First-principles data

Ni6Ag2SnPb11 (space group Pm) was studied in DFT-PBEsol, where its formation energy from the elements equals 0.08 eV atom⁻¹.
Within DFT-PBEsol, the (010) surface of Y6PSe3S2 (space group C2/m) (17.7 Å film) is found to have a DOS within ~0.2 eV of EF of 0.435 states/eV per atom.
Within TM, the (100) Au4In surface (space group I4/m) (13.2 Å thick) (remark: doubtful: it includes the strain energy of another functional's geometry) is found to have an E_surf of 1.39 J/m².
Gallium at the antimony position (site 1 of 2) in MnCoSb (space group Fm-3m) (1/8 substitution) was studied in HSE12s, where its DOS within ~0.4 eV of EF equals 0.390 states/eV per atom, its spin polarisation of the electronic states near the Fermi level equals -35.52 %, its net spin magnetisation per cell equals 48.4 Bohr magnetons and its maximum spin magnetic moment on a single atom equals 4.605 Bohr magnetons.
Within MACE-MPA-0 (machine-learned potential), a neutral oxygen vacancy in bismoclite (bismuth oxychloride) (24-atom cell, chemical potentials of the pure elements) (remark: doubtful: it includes the strain energy of another functional's geometry) is found to have a ΔEf of 4.27 eV.
Nb2Se3 (space group P3m1) was studied in r2SCAN+D3(BJ), where its lattice parameter a equals 3.430 angstrom, its c-axis lattice parameter equals 9.858 angstrom, its calculated density equals 6.987 g/cm^3, its average nearest-neighbour interatomic distance equals 2.590 angstrom and its mean interlayer distance equals 9.858 angstrom. In the lab, Nb2Se3 (Mo2S3 type, P21/m) shows a density of 7.012 g/cm³ (X-ray density, X-ray diffraction).
the (11-20) Hf3TiBi2P2 surface (space group P3m1) (3.8 Å thick) was studied in DFT-r2SCAN, where its E_surf equals 1.01 J/m².
the (10-10) Au2Ag7 surface (space group P-62m) (13.7 Å thick) was studied in DFT-PBEsol, where its calculated bandgap energy equals 0.00 eV.
L21 TiCo2Al was studied in DFT-r2SCAN, where its DOS within ~0.4 eV of EF equals 0.342 states/eV per atom, its spin polarisation of the electronic states near the Fermi level equals 89.54 % and its maximum spin magnetic moment on a single atom equals 0.784 Bohr magnetons. Experiment gives it an ordered moment of 0.35 μB (for Co).
Within TM, CoAg (space group P-3m1) (remark: doubtful: it includes the strain energy of another functional's geometry) is found to have a formation energy from the elements of 0.25 eV atom⁻¹.
Within DFT-r2SCAN, ScCu6Si2 (space group P4/mmm) is found to have a lattice parameter a of 3.836 angstrom and a c-axis lattice parameter of 8.066 angstrom.
Hafnium at the zirconium position in ZrIr2Ni (space group P4/mmm) (dopant: Hf, 25%) was studied in DFT-r2SCAN, where its lattice parameter a equals 3.926 angstrom, its c-axis lattice parameter equals 3.806 angstrom, its average nearest-neighbor distance at the 12-coordinate dopant site equals 2.743 angstrom and its change in average atomic volume equals -0.280 %.
Within r2SCAN+D3(BJ)-ATM, oxygen at the phosphorus position (site 2 of 3) in GaAl5P6 (space group P31m) (1/18 substitution) is found to have a calculated max. energy gap near EF of 1.236 eV and a calculated E_LUMO − E_HOMO of 0.000 eV.
Within DFT-PBEsol, germanium at the aluminum position (8-fold site) in TiCo2Al3 (space group P4/mmm) (1/12 substitution) is found to have a DOS within ~0.4 eV of EF of 0.636 states/eV per atom.
the (100) ZrTaC2 surface (space group P4/nmm) (9.6 Å thick) was studied in DFT-PBEsol (remark: doubtful), where its DOS within ~0.2 eV of EF equals 0.406 states/eV per atom.
Within DFT-HSE06, a neutral Ru vacancy (site 1 of 4) in TaNbRu4Rh2 (space group Pmm2) (32-atom cell, from the pure elements) (remark: doubtful: it includes the strain energy of another functional's geometry) is found to have a ΔEf of 2.90 eV.
A (11-20) slab of HgZnS2 (film thickness ~8 Å, plane indexed on the ordered lattice, Se replacing the outermost S atoms) was studied in PBEsol+D3(BJ), where its ionization potential (IP) equals 5.73 eV.
the (10-10) hR24-tungsten triboride surface (6.0 Å thick) was studied in SevenNet-0 (machine-learned potential), where its E_surf equals 2.82 J/m².
A neutral tantalum-on-tungsten antisite defect in Ta2WMoC4 (space group P3m1) (simulation box of 32 atoms) was studied in r2SCAN+D3(BJ)-ATM+SOC, where its DOS within ~0.4 eV of EF equals 0.511 states/eV per atom.
the (010) indium bismuthide surface (space group Pmmn) (16.9 Å thick) was studied in DFT-PBEsol, where its DOS within ~0.2 eV of EF equals 0.473 states/eV per atom.
Within DFT-HSE06, a neutral silver vacancy in Pd5Ag4 (space group I4/mmm) (Ag-rich case, periodic cell with 27 atoms) (remark: doubtful: it includes the strain energy of another functional's geometry) is found to have a ΔEf of 1.40 eV.
Within DFT-PBEsol, a neutral molybdenum-on-tungsten antisite defect (next to 9 Co, 1 Mo and 2 W) in W2MoCo3 (space group Pmm2) (36-atom cell, chemical potentials of the pure elements) is found to have a ΔEf of 0.01 eV.
IrRh2Ni5 (space group I4/mmm) was studied in MACE-MPA-0 (machine-learned potential), where its G_VRH equals 106.7 GPa, its VRH-averaged elastic modulus E equals 277.9 GPa, its elastic stiffness constant C11 equals 380.5 GPa, its elastic stiffness constant C12 equals 132.3 GPa, its elastic stiffness constant C13 equals 193.2 GPa and its elastic stiffness constant C33 equals 319.6 GPa.
the (110) Hf2NbGa surface (space group P4/mmm) (4.9 Å thick) was studied in DFT-r2SCAN, where its E_surf equals 1.90 J/m².
the (100) EuFeO3 surface (space group Pnma) (5.3 Å thick) was studied in DFT-HSE06 (remark: not the ground state; doubtful), where its E_vac − E_CBM equals 4.59 eV.
Within DFT-PBEsol, the (110) surface of YTaN2O (space group Pmc21) (6.3 Å film) is found to have an ionization potential (IP) of 6.14 eV.
the (010) Hf2O surface (space group Pnnm) (8.5 Å thick) was studied in N12-SX, where its DOS within ~0.2 eV of EF equals 0.578 states/eV per atom.
Within DFT-r2SCAN, AuBi2As (space group R3m) is found to have a lattice parameter a of 4.037 angstrom and a c-axis lattice parameter of 22.36 angstrom.
The (110) surface of Ba3O (space group Cmme) (9.0 Å film) was studied in TM, where its DOS within ~0.2 eV of EF equals 1.335 states/eV per atom.
Within rev-vdW-DF2, a sheet of In3GaTeSe3 (space group Pm) (2 layers) (remark: doubtful) is found to have an E_vac − E_CBM of 4.46 eV.
A neutral N vacancy (site 1 of 4) in YSc4GaN6 (space group P2/m) (24-atom cell, from the pure elements) was studied in PET-OMAD-S+D3(BJ) (machine-learned potential), where its ΔEf equals 3.03 eV.
Within mBEEF, zinc at the cadmium position in CsAgCdTe2 (space group I-4m2) (1/5 substitution) is found to have a substitutional energy of 0.22 eV.